Simulation summary

orthorhombic ScOCl (Pmmn, orthorhombic) by r²SCAN => volumetric mass density 2.78 g/cm³, formation energy ΔE_cp relative to the most competing phases -42 meV/atom, cohesive energy (E_coh) 5.99 eV/atom
beta-Cr2N (P-31m, trigonal), non-spin-polarized by GGA-PBE => cell volume per atom 9.7 Å3/atom; vs measured: Cr2N (P-31m): volume = 9.97 Å³/atom (diffraction)
TmCoNi3B4 (Pmn21) by GGA-PBE => volumetric mass density 8.44 g/cm³, formation energy ΔE_cp relative to the most competing phases 27 meV/atom, Fermi-level density of states 0.54 per eV per atom
cotunnite-type SrCl2 (Pnma) by GGA-PBE => cell volume per atom 26.8 Å3/atom; vs measured: SrCl2 (Fm-3m): volume = 28.30 Å³/atom (diffraction)